First-principles data

## RhIr6V (P4/mmm), substitutional tungsten impurity at the vanadium site, 1 in 4
MS0 results
remark: doubtful: it includes the strain energy of another functional's geometry
ΔE_sub: 0.84 eV

## alpha-As2Te3, substitutional gold impurity at the tellurium site (site 3 of 3), 1 in 18
rVV10 results
ΔE_sub: 0.91 eV

## ZrRb2Br6 (Fm-3m), (111) face, 18.4 Å film
GW (G0W0@r2SCAN) results
calculated minimum vertical band gap: 5.558 eV

## Ga3PdSc4 (Pmm2), substitutional tantalum impurity at the scandium site (next to 7 Ga), 1 in 16
hybrid DFT (HSE06) results
ΔE_sub: 1.41 eV

## Nb4Ru8LiIn3 (Pm-3m)
DFT-PBEsol results
volume per atom: 15.3 Å³/atom

## Cd2Cu4Si2Te5S3 (P1)
SevenNet-l3i5+D3(BJ) (machine-learned potential) results
polycrystalline transverse sound velocity: 1.695 km/s
Debye temperature (elastic): 197.5 K

## Ca3SeC3 (P-6m2), (11-20) face, 6.1 Å film
r2SCAN+D3(BJ)-ATM results
calculated minimum vertical band gap: 0.527 eV

## Hf2Nb3C2N3 (C2/m), (100) surface, 18.4 Å film
DFT-PBEsol results
work function: 4.62 eV

## SnSr2O4 (Cmce), substitutional lutetium impurity at the strontium site, 1 in 8
hybrid DFT (HSE06) results
calculated width of the largest electronic gap close to E_F: 3.801 eV
calculated E_gap (HOMO-LUMO): 0.000 eV
lab value: undoped SnSr2O4 (Cmce): optical gap 4.6 eV (roughly, at an unstated temperature, by optical absorption)

## HgTl2Br4 (C2/m)
PET-MAD-S 1.6 (machine-learned potential) results
lowest q = 0 optical phonon frequency ν_opt (minus sign if imaginary): 19.12 cm-1

## Cu2Zr2SiGeAs2 (P-4m2)
PET-OMat-S (machine-learned potential) results
mixing energy relative to ZrCuGeAs and ZrCuSiAs in the P4/nmm structure: 5.092 meV per atom

## Ti4Co3 (P63/m), (0001) surface, 4.2 Å film
DFT (r2SCAN) results
avg. NN distance r_NN: 2.257 Å
vertical distance between the film's topmost and bottommost nuclei: 3.001 Å
shortest interatomic contact: 2.218 Å

## FrKCl2 (R-3m), (11-20) surface, 7.0 Å film
DFT-PBEsol results
calculated energy band gap: 3.78 eV

## LaRhNiP2 (P4/nmm), (100) surface, 8.1 Å film
DFT (r2SCAN) results
D(E) averaged from about 0.2 eV below to about 0.2 eV above E_F: 0.417 states/eV per atom

## Ag3MgCa2 (P-3m1), substitutional hafnium impurity at the calcium site (site 2 of 3), 1 in 12
hybrid DFT (HSE06) results
D(E) averaged from about 0.4 eV below to about 0.4 eV above E_F: 0.469 states/eV per atom

## MoGeSi (P4/nmm), neutral silicon vacancy, 24-atom cell, from the pure elements
DFT (LDA) results
remark: doubtful: it includes the strain energy of another functional's geometry
formation energy: 2.94 eV

## β-V2Mn2O7
PET-OMat-S (machine-learned potential) results
volume per atom: 13.3 Å³/atom
lab value: volume 12.85 Å³/atom (diffraction)

## Cd3Zn3Ba5 (P-6m2)
HSEsol+SOC results
calculated energy band gap: 0.00 eV

## Rb3As2 (C2/c), (110) face, 18.9 Å film
hybrid DFT (HSE06) results
D(E) averaged from about 0.2 eV below to about 0.2 eV above E_F: 0.678 states/eV per atom

## Cs3KV4N8 (P-4m2)
DFT (r2SCAN) results
ΔE_f: -0.98 eV per atom

## Ag4Ti (I4/m), (100) face, 9.6 Å film
HSEsol results
work function: 4.43 eV

## CaCu2Ga3 (P6/mmm), Pd substituting for Cu, 1 in 12
DFT (r2SCAN) results
unit cell dimension a: 5.325 Å
c-axis lattice parameter: 4.065 Å
mean dopant–neighbour distance over the 6 closest atoms: 2.582 Å
change in cell volume per atom: 0.691 %

## Sn2F3Cl (P2_13), neutral tin vacancy (site 1 of 2), 24-atom cell, from the pure elements
MACE-MPA-0 (machine-learned potential) results
formation energy: 2.12 eV

## CoC4N2H4Cl2 (Cmmm), ultrathin sheet, 3 layers
HISS results
magnetic moment per atom: 0.23 μB/atom